Computed values

Calculations on Cu2GeS3 (Imm2) with HSE06 yield a theoretical minimum direct band gap of 0.65 eV and a theoretical E_gap with SO coupling of 0.65 eV. When Cu2GeS3 (Cc) is measured, the band gap is 1.59 eV (exciton photoluminescence). With HSE06, we obtain for As4S3 (R3m) a theoretical minimum direct band gap of 3.07 eV and a theoretical E_gap with SO coupling of 2.62 eV. With r2SCANh, we obtain for Nb1 O5 Ta1 (Pnma) a theoretical minimum direct band gap of 3.82 eV, a theoretical E_gap with SO coupling of 3.80 eV, a ρ_calc of 4.73 g/cm^3 and an energy relative to the most stable decomposition products of 91 meV/atom. Calculations on K2TiO2(O2) (Cmcm) with HSE06 yield a theoretical minimum direct band gap of 4.16 eV, a ρ_calc of 3.02 g/cm^3 and an energy relative to the most stable decomposition products of 104 meV/atom. With HSE06, we obtain for Cu1 Nb3 O8 (P2_1/c) a theoretical minimum direct band gap of 1.86 eV and a theoretical E_gap with SO coupling of 1.76 eV. Experimentally, it has a smallest direct gap of 1.45 eV (powder, optical absorption edge) and a band gap of 1.3 eV (300 K). Calculations on Ca3 Ir1 O6 (R-3) with HSE06 yield a theoretical minimum direct band gap of 2.25 eV and a theoretical E_gap with SO coupling of 2.06 eV. With HSE06, we obtain for β-Li3TaO4 (C2/c) a theoretical minimum direct band gap of 6.31 eV and a theoretical E_gap with SO coupling of 6.21 eV. In the lab, it shows a smallest direct gap of 4.85 eV (diffuse reflectance). Calculations on Ba2 F3 Lu1 O2 Se4 Si2 (P4/mmm) with HSE06 yield a theoretical minimum direct band gap of 3.33 eV and a theoretical E_gap with SO coupling of 3.13 eV. Calculations on Ba1 Cu2 La2 O7 (I4/mmm) with r2SCAN yield a theoretical minimum direct band gap of 0.69 eV. Calculations on Cu2 S2 Se1 Sn1 (Cmc2_1) with HSE06 yield a theoretical minimum direct band gap of 0.59 eV and a theoretical E_gap with SO coupling of 0.59 eV. With r2SCANh, we obtain for Ir1 K3 La1 O6 (R-3c) a theoretical minimum direct band gap of 1.88 eV, a ρ_calc of 4.87 g/cm^3 and an energy relative to the most stable decomposition products of 32 meV/atom. With HSE06, we obtain for Cu1 K3 S2 (R-3c) a theoretical minimum direct band gap of 3.47 eV.